With HSE06, we obtain for Ca2WO5 (P21/c) a computed least direct gap of 4.37 eV, a computed band gap with spin-orbit coupling of 4.31 eV, a density of 5.55 g/cm³ and an energy above competing phases of 49 meV/atom.
Calculations on CdSiAsP (I212121) with r²SCAN yield a computed least direct gap of 1.49 eV.
Calculations on Ge4SiTe6 (Cc) with HSE06 yield a computed least direct gap of 1.07 eV.
Calculations on ScInS3 (I41/amd) with HSE06 yield a computed least direct gap of 2.45 eV, a computed band gap with spin-orbit coupling of 2.43 eV, a density of 3.63 g/cm³ and an energy above competing phases of 23 meV/atom.
With HSE06, we obtain for Sc6MoO12 (R-3) a computed least direct gap of 4.06 eV, a computed band gap with spin-orbit coupling of 3.95 eV, a density of 4.33 g/cm³ and an energy above competing phases of 38 meV/atom.
With HSE06, we obtain for CuIn2AsS2 (I-4m2) a computed least direct gap of 0.70 eV, a density of 5.04 g/cm³ and an energy above competing phases of 34 meV/atom.
With HSE06, we obtain for Sr2ZnS3 (Pnma) a computed least direct gap of 3.37 eV and a computed band gap with spin-orbit coupling of 3.36 eV.
Calculations on chernovite (YAsO4) with HSE06 yield a computed least direct gap of 6.19 eV, a computed band gap with spin-orbit coupling of 6.19 eV, a density of 4.82 g/cm³ and an energy above competing phases of -177 meV/atom. Experiment gives it a density of 4.87 g/cm³ (chernovite).
With r2SCANh, we obtain for AgAlTeS (Cc) a computed least direct gap of 2.54 eV, a computed band gap with spin-orbit coupling of 2.49 eV, a density of 4.78 g/cm³ and an energy above competing phases of 43 meV/atom.
Calculations on Ag2HgSnTeS3 (Cm) with HSE06 yield a computed least direct gap of 0.65 eV.
With HSE06, we obtain for CuHg2GaS4 (I-42m) a computed least direct gap of 1.11 eV, a density of 6.18 g/cm³ and an energy above competing phases of 19 meV/atom.
With HSE06, we obtain for Sr3AlSbO7 (I4mm) a computed least direct gap of 3.72 eV, a density of 5.52 g/cm³ and an energy above competing phases of 56 meV/atom.
With HSE06, we obtain for Mg2CoTa2O8 (C2/c) a computed least direct gap of 4.42 eV and a computed band gap with spin-orbit coupling of 4.28 eV.
Calculations on In3AsP2 (Imm2) with HSE06 yield a computed least direct gap of 0.98 eV.
Calculations on AgZnGaTe3 (I-42d) with r2SCAN+rVV10 yield a computed least direct gap of 0.92 eV.
Calculations on tetragonal perovskite BaTiO3 with HSE06 yield a computed least direct gap of 3.77 eV. Experiment gives it a smallest direct gap of 3.05 eV (298 K, optical absorption).
Calculations on Ca3Al2As4 (C2/c) with HSE06 yield a computed least direct gap of 1.73 eV, a computed band gap with spin-orbit coupling of 1.70 eV, a density of 3.60 g/cm³ and an energy above competing phases of -20 meV/atom. In the lab, it shows a density of 3.71 g/cm³ (X-ray density, X-ray diffraction).
With HSE06, we obtain for BaFe2O4 (P63) a computed least direct gap of 4.62 eV.
With HSE06, we obtain for calcite-type GaBO3 (R-3c) a computed least direct gap of 6.24 eV, a density of 4.98 g/cm³ and an energy above competing phases of -8 meV/atom.
Calculations on YF3 (P-3c1) with r2SCAN0 yield a computed least direct gap of 11.44 eV, a density of 5.35 g/cm³ and an energy above competing phases of 27 meV/atom. Measurements on YF3 (Pnma) find a density of 5.069 g/cm³.
Calculations on InBrF2 (C2/m) with HSE06+D3 yield a computed least direct gap of 4.41 eV, a computed band gap with spin-orbit coupling of 4.18 eV, a density of 4.67 g/cm³ and an energy above competing phases of 64 meV/atom.
Calculations on Mg2Ga2Te2S3 (P-3m1) with r2SCAN+rVV10 yield a computed least direct gap of 2.28 eV.
Calculations on LuTa3O9 (P21/m) with HSE06 yield a computed least direct gap of 5.11 eV.
With HSE06, we obtain for WSeS (Pnma) a computed least direct gap of 1.92 eV. Experimentally, WSeS (alloy, P63/mmc) has an optical gap of 1.77 eV (1 layer, micro-photoluminescence peak).